DFT results

formula  space group  system  theory  cell volume per atom [Å^3/atom]  observed
YRu2BP  Cmcm  -  DFT-LDA  14.5  -
B2 TaRu  Pm-3m  -  r2SCAN-L  15.9  volume = 16.19 Å³/atom (diffraction)
molybdic anhydride  P6_3  -  GGA-PBEsol  12.1  MoO3 (Pnma): volume = 12.68 Å³/atom (293 K, diffraction)
CaPdAl2Ge  I4mm  -  r2SCAN+rVV10+SOC  18.8  -
V2CoNi2Si4  P3m1  -  DFT-LDA  12.9  -
beryllium diphosphide  P2_1/c  pressure: 2.5 GPa  HSE06 hybrid DFT  15.6  -
Ta2CoAl4  Cm  -  r2SCAN meta-GGA  15.3  -
Cu4PbSiS4Se2  Cm  biaxial ε∥ = -3.6%, (001) plane  SevenNet-0 (machine-learned potential)  20.0  -